Calculated properties

Crystal & Symmetry & System & Method & Remark & Result & lab value \\
\hline
SnGe5 & Cmc21 & (100) surface, 12.3 Å film, hydrogen-capped & HISS & - & ionization energy 4.81 eV & - \\
orthorhombic Zr3RhN & Cmcm & (110) surface, t_film = 12.5 Å & HSE06 hybrid DFT & - & DOS within ~0.2 eV of EF 0.515 states/eV per atom & - \\
orthorhombic YCuO3 & Pnma & neutral vacant O site (next to 1 Cu), 40-atom host supercell & r2SCAN meta-GGA & - & total spin magnetic moment of the cell 2 μB; maximum local spin moment 0.478 μB & - \\
CsNaMg2Bi2 & P4mm & - & HSE06 hybrid DFT & - & calculated electronic band gap 0.70 eV & - \\
LaOH & R-3m & (11-20) surface, 8.0 Å film & r2SCAN+D4+SOC & - & ionization energy 4.26 eV & - \\
tetragonal Tl2CdGeSe4 & I-42m & neutral Ge-on-Se antisite, 32-atom cell, chemical potentials of the pure elements & HSE06 hybrid DFT & doubtful: it includes the strain energy of another functional's geometry & ΔEf 2.99 eV & - \\
monoclinic ordered Hf0.5Ti0.5SeTe & Cm & 2D sheet, 3 monolayers & rVV10 & - & DOS within ~0.2 eV of EF 0.281 states/eV per atom & - \\
tetragonal BeCdSn2As4 & I-4 & (100) surface, t_film = 5.8 Å & PET-OMat-S+D3(BJ) (machine-learned potential) & - & surface energy γ 0.80 J/m^2 & - \\
CsZnAs & P-6m2 & (11-20) surface, 6.3 Å film & PBEsol+D3 & - & electron affinity (EA) 2.09 eV & - \\
wurtz-stannite MgCu2SiS4 & - & Re incorporated on the Cu sublattice, 1 of 8 replaced & r2SCAN meta-GGA & - & ΔE_sub 4.61 eV & - \\
triclinic SbPbF7 & P-1 & In incorporated on the Pb sublattice, 1 of 4 replaced & PET-OMat-S (machine-learned potential) & doubtful: it includes the strain energy of another functional's geometry & ΔE_sub 1.56 eV & - \\
ZnTe & P6422 & Sn substituting for Te, 1 in 12 & HSE12 & doubtful & calculated widest band gap in the vicinity of the Fermi level 0.782 eV; calculated electronic gap between occupied and empty levels 0.000 eV; total spin magnetic moment of the cell 0.500 μB; maximum local spin moment 0.094 μB & undoped ZnTe (F-43m): band gap 2.26 eV \\
tetragonal La2AgSn2 & P4/mbm & (100) surface, t_film = 7.6 Å & r2SCAN meta-GGA & - & ⟨dNN⟩ 3.089 Å; z_max − z_min of the slab's atomic positions 6.708 Å; smallest interatomic separation 2.927 Å & - \\
tetragonal Nb14MoIn & P4/mmm & vanadium incorporated on the Nb sublattice (site 2 of 5), 1 of 28 replaced & r2SCAN+rVV10 & - & DOS within ~0.4 eV of EF 1.048 states/eV per atom & - \\
β-ZrSi & Cmcm & (100) surface, 7.5 Å film & DFT (PBEsol) & - & DOS within ~0.2 eV of EF 0.742 states/eV per atom & - \\
tetragonal Rb2HgGeSe4 & I-42m & - & DFT (PBEsol) & - & C13 8.73 GPa; C33 67.18 GPa; C44 6.24 GPa; Hill-averaged Poisson ratio 0.301; polycrystalline longitudinal sound velocity 2.531 km s⁻¹; transverse wave speed cT in a polycrystalline solid 1.349 km s⁻¹ & - \\
monoclinic Y2OI2 & C2/m & - & r2SCAN+D3(BJ) & - & formation energy from the elements -2.37 eV/atom & - \\
NaO3Cl & P213 & Mg substituting for Na, 1 in 8 & AM05 & doubtful: it includes the strain energy of another functional's geometry & ΔE_sub 1.90 eV & - \\
orthorhombic SrYAuSe3 & Cmcm & Lu incorporated on the Y sublattice, x_Lu = 25% & HSE06 hybrid DFT & - & unit-cell parameter a 4.134 Å; unit-cell parameter b 13.79 Å; unit-cell parameter c 10.69 Å; doped-site bond distance d_avg, averaged over the 6 nearest neighbours 2.873 Å; relative variation of the volume per atom -0.325 % & - \\
monoclinic HgC4N2H4Br2 & C2/m & - & DFT (PBEsol) & - & calculated Eg (direct) 2.221 eV & - \\
V6NiPt3 & Amm2 & - & DFT (PBEsol) & - & DOS within ~0.4 eV of EF 0.910 states/eV per atom & - \\
monoclinic Zr3MnIn6 & Pm & - & r2SCAN meta-GGA & - & atomic volume 21.6 Å3/atom & - \\
orthorhombic Ru4BeSn7 & Imma & distant dopant pair & HSE06 hybrid DFT & doubtful: it includes the strain energy of another functional's geometry & pairwise interaction energy ΔE_int (positive = repulsive) -0.175 eV & - \\
hexagonal WPt3 & P63/mmc & - & r2SCAN meta-GGA & - & DOS within ~0.2 eV of EF 0.555 states/eV per atom & - \\
hexagonal Ti2ZnN & P63/mmc & (10-10) surface, t_film = 7.8 Å & HSE06 hybrid DFT & - & calculated electronic band gap 0.00 eV & - \\
monoclinic Mg2Cd5S5Se2 & Cm & neutral vacant Mg site (next to 3 S and 1 Se), 28-atom host supercell & PBEsol+SOC & doubtful: the moment doesn't fit the electron count, so bands are partly filled on this k-mesh & total spin magnetic moment of the cell 1.014 μB; maximum local spin moment 0.270 μB; maximum absolute local orbital moment 0.002 μB & - \\
Sc5Pt4Sn & P4/mmm & (110) surface, 9.2 Å film & HSE06 hybrid DFT & - & DOS within ~0.2 eV of EF 0.339 states/eV per atom & - \\
tetragonal CaCuBi & P4/nmm & (100) surface, t_film = 11.3 Å & DFT-LDA & - & DOS within ~0.2 eV of EF 0.167 states/eV per atom & - \\
monoclinic ordered Mg0.25Cd0.75S0.75Te0.25 & Cm & As incorporated on the Te sublattice (next to 3 Cd and 1 Mg), 1 of 4 replaced & r2SCAN meta-GGA & - & unit-cell parameter a 27.91 Å; unit-cell parameter b 4.155 Å; unit-cell parameter c 7.353 Å; doped-site bond distance d_avg, averaged over the 4 nearest neighbours 2.586 Å; relative variation of the volume per atom -1.671 % & - \\
Mn5Si3-type Y5Si3 & - & Ir incorporated on the Si sublattice, 1 of 12 replaced & DFT (PBEsol) & - & ΔE_sub 0.62 eV & - \\
orthorhombic Ba2AuSe & Pmmn & (001) surface, t_film = 9.4 Å & r2SCAN meta-GGA & - & DOS within ~0.2 eV of EF 1.135 states/eV per atom & - \\
BaMg3La2 & P4/mmm & neutral O interstitial, 24-atom cell, from the pure elements & r2SCAN meta-GGA & - & ΔEf -5.30 eV & - \\